Simulation summary

Crystal	Symmetry	Case	Functional	Remark	Result	lab value
GaTe	-	2D sheet, biaxial strain ε$_{∥}$ = +1.6%	HSE06	-	ionization potential 5.67 eV	-
Mg3S2Se	P-3m1	-2% biaxial strain in the (11-20) plane	LDA	-	strain component in the direction normal to (11-20) 1.224 %	-
WVS3Se	P3m1	under biaxial strain of +1.6% in the (0001) plane, other dimensions fixed	PBE+D3(BJ)	-	magnetization M 0.14 μB/atom	-
rock-salt HfN	Fm-3m	-	PBEsol	doubtful	bulk elastic modulus 286 GPa	bulk modulus 260 GPa
Li$_{13}$Sn$_{5}$	P-3m1	+1.6% [1-100] uniaxial strain	r2SCAN	-	density of states within about 0.4 eV of the Fermi energy 0.178 states/eV per atom; strain energy 0.910 meV per atom; uniaxial normal stress (compression negative) 0.949 GPa	-
W3MoS7Te	-	sheet, +2.4% biaxial strain in its plane	PW91	-	average electron effective mass 0.33 m_0	-
BrF$_{3}$	Cmc2$_{1}$	-	GW (G₀W₀@PBEsol)	-	calculated direct gap E$_{g}$,dir 5.744 eV	-
InSe	-	sheet	PBEsol	-	lowest optical-branch frequency at the BZ center (negative for an imaginary mode) 36.47 cm-1	-
L10 FePd	-	-	RPBE	-	density of states within about 0.2 eV of the Fermi energy 0.731 states/eV per atom; mean carrier speed at the Fermi energy 4.416 10⁵ m/s; spin polarisation in the vicinity of the Fermi level -59.72 %; maximum local spin moment 3.020 μ_B	ordered moment 3.01 μB (for Fe, extrapolated from room temperature to 0 K, by neutron diffraction)
PbMnI4	R-3m	+1% biaxial strain in the (0001) plane	LDA	-	maximum local spin moment 4.774 μ_B	-
YInAlN$_{3}$	C2/m	-	PBEsol	-	cell volume per atom 12.0 Å3/atom	-
SnGeCO	R3m	-	r2SCAN	doubtful: it includes the strain energy of another functional's geometry	enthalpy of formation 0.02 eV per atom	-